Calculated properties

NbSTe (Imma, no. 74); DFT-r2SCAN; near-Fermi-level density of states (DOS, window half-width ≈ 0.2 eV): 0.433 states/eV per atom
Al$_{3}$LaMg$_{4}$ (P4/mmm, no. 123), at the lattice parameters of Mg$_{4}$LaGa$_{3}$; DFT-r2SCAN; elastic modulus C$_{33}$: 108.5 GPa; elastic modulus C$_{44}$: 39.87 GPa; Poisson's ratio ν$_{H}$ in the Hill approximation: 0.265; longitudinal sound speed in the polycrystalline material: 6.181 km s⁻¹; transverse elastic wave velocity in the polycrystal: 3.497 km s⁻¹; Debye temperature from elastic constants: 409.8 K
lead metastannate (I4/mcm, no. 140), (001) plane strained biaxially by -0.75%; LAK; theoretical lowest direct bandgap: 3.225 eV [measured: unstrained PbSnO3 (Fd-3m): band gap 2.8 eV (powder, UV-vis diffuse reflectance)]
IrRuMoO$_{6}$ (P3m1, no. 156); DFT (LDA); near-Fermi-level density of states (DOS, window half-width ≈ 0.4 eV): 0.402 states/eV per atom; spin polarisation of the electronic states near the Fermi level: -17.15 %; largest single-site spin moment (m$_{max}$): 1.467 μB
CuCo$_{9}$WTa (R3m, no. 160); DFT-r2SCAN; magnetic moment: 0.8 Bohr magnetons per atom
PrKS$_{2}$ (R$\bar{3}$m, no. 166); DFT-HSE06; magnetic moment: 0.5 Bohr magnetons per atom
RhLa$_{2}$CaO$_{6}$ (R$\bar{3}$, no. 148), (0001) biaxial strain, ε$_{∥}$ = -2.25%, ε$_{⊥}$ = 0; OFR2; magnetic moment: 0.1 Bohr magnetons per atom
Ti$_{2}$CoTe$_{4}$ (C2/m, no. 12); DFT-PBEsol; near-Fermi-level density of states (DOS, window half-width ≈ 0.2 eV): 0.712 states/eV per atom; polycrystalline shear modulus in the Voigt-Reuss-Hill approximation: 49.11 GPa; E$_{VRH}$: 122.8 GPa; Poisson's ratio ν$_{H}$ in the Hill approximation: 0.250; longitudinal sound speed in the polycrystalline material: 4.454 km s⁻¹; transverse elastic wave velocity in the polycrystal: 2.571 km s⁻¹
Sn2Ta2SSe7 (P3m1), -0.8% biaxial strain in the (0001) plane; MS0; near-Fermi-level density of states (DOS, window half-width ≈ 0.4 eV): 0.309 states/eV per atom
Cu$_{4}$RuNb (F$\bar{4}$3m, no. 216); PET-OMat-S (machine-learned potential); polycrystalline shear modulus in the Voigt-Reuss-Hill approximation: 70.83 GPa; E$_{VRH}$: 188.3 GPa; elastic modulus C$_{11}$: 308.0 GPa; elastic modulus C$_{12}$: 121.4 GPa; elastic modulus C$_{44}$: 58.86 GPa; Poisson's ratio ν$_{H}$ in the Hill approximation: 0.329
PdMn$_{2}$Ti$_{3}$ (P4/mmm, no. 123); DFT-r2SCAN; formation energy: -0.3 eV atom⁻¹
CrAgLiO$_{4}$ (I$\bar{4}$, no. 82), uniaxial ε_[001] = +3.6%, ε$_{⊥}$ = 0; DFT-r2SCAN; median energy of optical excitations: 4.587 eV; strain energy: 3.391 meV atom⁻¹; applied uniaxial stress (σ > 0 for tension): 2.315 GPa
C$_{10}$F$_{22}$ (P$\bar{1}$, no. 2); rVV10; formation energy: -1.5 eV atom⁻¹
Al$_{4}$RuRh$_{2}$ (R3m, no. 160), (0001) biaxial strain, ε$_{∥}$ = +2%, ε$_{⊥}$ = 0; HISS (remark: doubtful: the average over energy may be far from the value at the Fermi level itself, and can even change the other way); near-Fermi-level density of states (DOS, window half-width ≈ 0.2 eV): 0.461 states/eV per atom
Mo6RhPd (Pm-3); DFT-PBEsol; cell volume per atom: 15 Å3/atom
Ag$_{3}$Ca$_{3}$AsP$_{2}$ (P$\bar{6}$, no. 174); WC (remark: doubtful: it includes the strain energy of another functional's geometry); formation energy: -0.8 eV atom⁻¹
WTaCSi (R3m, no. 160); MACE-MPA-0 (machine-learned potential); polycrystalline shear modulus in the Voigt-Reuss-Hill approximation: 55.72 GPa; E$_{VRH}$: 150.4 GPa; elastic modulus C$_{11}$: 264.3 GPa; elastic modulus C$_{12}$: 107.9 GPa; elastic modulus C$_{13}$: 129.5 GPa; elastic modulus C$_{33}$: 240.1 GPa
Ni$_{2}$PdPt$_{2}$Fe$_{5}$ (P4/mmm, no. 123), (100) plane strained biaxially by -1.2%; MACE-MPA-0 (machine-learned potential); strain energy: 4.438 meV atom⁻¹; ⟨σ$_{∥}$⟩ (tension positive): -4.513 GPa
Co$_{5}$Ti (F$\bar{4}$3m, no. 216); DFT (LDA); near-Fermi-level density of states (DOS, window half-width ≈ 0.2 eV): 1.390 states/eV per atom; spin polarisation of the electronic states near the Fermi level: -60.90 %; largest single-site spin moment (m$_{max}$): 1.625 μB; E$_{MCA}$ (positive: easy axis, negative: easy plane): 0.000 meV atom⁻¹; MAE per unit volume (positive for easy-axis anisotropy): 0.000 MJ/m³; μ$_{orb}$ of the most magnetic element: 0.060 μB
CuFeO$_{3}$ (R$\bar{3}$, no. 148); PBEsol+DMFT; largest paramagnetic-state d-shell local moment at long times: 1.993 μB; maximum instantaneous local moment of a d shell: 2.327 μB
Ag2HgPbS2Te2 (C2), +1% uniaxial strain along [010]; DFT-PBEsol; near-Fermi-level density of states (DOS, window half-width ≈ 0.2 eV): 0.253 states/eV per atom; strain energy: 0.161 meV atom⁻¹; applied uniaxial stress (σ > 0 for tension): 0.178 GPa
ordered MnSb$_{0.5}$As$_{0.25}$P$_{0.25}$ (P$\bar{3}$m1, no. 164); DFT-PBEsol; magnetic moment: 1.0 Bohr magnetons per atom
Bi2O2Se (I4/mmm), +0.75% uniaxial strain along [100]; OFR2; harmonic mean of the directional hole effective masses: 0.516 m₀ [measured: unstrained Bi2O2Se (I4/mmm): hole mass 2.41 m_e (single crystal, longitudinal, ARPES)]
rhombohedral AlBiO$_{3}$, (10$\bar{1}$0) plane strained biaxially by +2%; DD-r2SCANH; theoretical lowest direct bandgap: 4.856 eV
rock salt cadmium telluride (Fm$\bar{3}$m, no. 225), -0.8% [001] uniaxial strain; DFT-r2SCAN; cell volume per atom: 28 Å3/atom [measured: unstrained CdTe (F-43m): volume 34.01 Å³/atom (diffraction)]
Ga$_{2}$Sr$_{3}$O$_{6}$ (R$\bar{3}$c, no. 167); DFT-r2SCAN; elastic modulus C$_{33}$: 99.35 GPa; elastic modulus C$_{44}$: 20.20 GPa; Poisson's ratio ν$_{H}$ in the Hill approximation: 0.331; longitudinal sound speed in the polycrystalline material: 4.849 km s⁻¹; transverse elastic wave velocity in the polycrystal: 2.438 km s⁻¹; Debye temperature from elastic constants: 325.9 K
YLuLa2O6 (P-3m1); PBE0-1/3; optical absorption threshold at 10 per micron: 7.069 eV; R(589 nm): 9.322 %; RI at 589 nm: 1.879; extinction coefficient at 589 nm: 0.000; RI at 193 nm: 2.233; extinction coefficient at 193 nm: 0.117
HgCu$_{2}$GeSe$_{3}$Te (Aem2, no. 39); PET-MAD-S 1.6 (machine-learned potential); formation energy: -0.2 eV atom⁻¹
Li$_{5}$PS (P4/mmm, no. 123); DFT-PBEsol; bulk elastic modulus: 44 GPa
Cu$_{3}$Nb (Fm$\bar{3}$m, no. 225); DFT-PBEsol; cell volume per atom: 13 Å3/atom
perovskite barium tin oxide; WC; electron effective mass m*: 0.14 m₀ [measured: BaSnO3 (cubic perovskite, Pm-3m): electron mass 0.36 m_e (film, 7.6e+20 carriers per cm³, degenerate n-type)]
Hf$_{3}$Ba$_{4}$O$_{10}$ (I4/mmm, no. 139); DFT-HSE06; theoretical bandgap energy: 5.2 eV